Calculated properties

(110) TaCoNiAl surface (#216), t_film = 6.3 Å / DFT (PBEsol) / mean density of states in a window of roughly ±0.2 eV centred on EF 0.686 states/eV per atom
WSTe (#216) / DFT (PBEsol) / volume 21.8 Å^3/atom
(110) La2Fe2P2N surface (#12), t_film = 3.5 Å / AM05 / mean density of states in a window of roughly ±0.2 eV centred on EF 0.848 states/eV per atom
MgNi5P2 (#71) / HSE06 hybrid DFT / computed Eg 0.00 eV
LaZnSi (P-6m2), (11-20) surface, 23.0 Å film / r2SCAN meta-GGA / γ_surf 1.37 J/m2
Y8Cu3Au3Zn2 (I4/mmm) / MACE-MPA-0 (machine-learned potential) / S-wave velocity of the polycrystalline material 2.127 km s⁻¹ / θD from the mean sound velocity 249.9 K
scheelite-type zirconium orthogermanate, Ni_Zr center, 1-in-4 replacement / DFT (PBEsol) / substitution energy E_sub 11.34 eV
(110) CsKPdH2 surface (#107), t_film = 9.0 Å / r2SCAN meta-GGA / γ_surf 0.18 J/m2
Sr4O3F2 (#12) / DFT (PBEsol) / volume 18.6 Å^3/atom
IrPtGe (#216), neutral Ge_Pt center, 24 atoms/cell / DFT (PBEsol) / mean density of states in a window of roughly ±0.4 eV centred on EF 0.288 states/eV per atom
Mg2Pt3Pd2 (#12) / r2SCAN meta-GGA / mean density of states in a window of roughly ±0.4 eV centred on EF 0.589 states/eV per atom
AgCu4 (#139), Au_Cu center (next to 12 Cu), 1-in-20 replacement / HSE06 hybrid DFT / substitution energy E_sub -0.29 eV
VSnS4 (#12), 2D slab, 2-layer / HSE06+D3(BJ) / net magnetic moment μ 0.17 μB per atom
Sr3Fe2CoO9 (P-3m1) / mBEEF / mean density of states in a window of roughly ±0.4 eV centred on EF 0.319 states/eV per atom / spin polarization P close to the Fermi level -48.12 % / largest single-site spin moment (m_max) 3.034 μ_B
Al2Ga4P5As (#1) / SCAN+rVV10 (remark: doubtful: it includes the strain energy of another functional's geometry) / mixing energy relative to Ga6P5As and Al6P5As in the C2 structure 5.225 meV per atom
Ru2GeSi (Fm-3m), neutral Ge-on-Ru antisite, 32-atom cell, from the pure elements / optB86b-vdW (remark: doubtful: it includes the strain energy of another functional's geometry) / formation energy 4.16 eV
(100) MgZn2S2Te surface (#44), t_film = 6.0 Å / HISS / computed minimum vertical band gap 2.902 eV
(010) BaI4 surface (#2), t_film = 15.7 Å / HSE06 hybrid DFT / computed Eg 2.32 eV
(010) NbPdSi surface (#62), t_film = 7.5 Å / optB88-vdW (remark: doubtful: it includes the strain energy of another functional's geometry) / γ_surf 2.41 J/m2
Mo4CoGaSe7S (#160) / PET-OMat-S (machine-learned potential) / enthalpy of formation -0.43 eV atom⁻¹
Co2PtNi2Al5, (101) film, about 8 Å thick (on the ordered crystal's own axes), with Cu for the outermost Al / DFT (PBEsol) / mean density of states in a window of roughly ±0.2 eV centred on EF 0.582 states/eV per atom / spin polarization P close to the Fermi level -14.53 % / largest single-site spin moment (m_max) 1.146 μ_B
NaLa2RuO6 (P21/c) / BLYP (remark: not the ground state) / largest single-site spin moment (m_max) 1.914 μ_B [measured: ordered moment = 1.87 μB (monoclinic double perovskite, for Ru, 4 K, neutron powder diffraction)]
thallium monofluoride (#57), 2D slab, 2-layer / rev-vdW-DF2 / valence band maximum below the vacuum level 5.86 eV
beta-As2Te3 (R-3m), Li substituting for As, 1 in 14 / HSE06 hybrid DFT / computed maximum bandgap in the neighbourhood of the Fermi energy 0.724 eV / computed energy separation between the highest filled and lowest empty states 0.000 eV [measured: undoped As2Te3 (amorphous): optical gap = 0.83 eV (298 K, from (αħω)^1/2 extrapolation)]